{"compound": "Janus SnSSe", "space_group": "P3m1", "measured": "SnSSe (alloy, P-3m1): band gap 1.59 eV (nanostructure, diffuse reflectance)", "method": "HSE06@PBE", "computed bandgap energy [eV]": 1.40}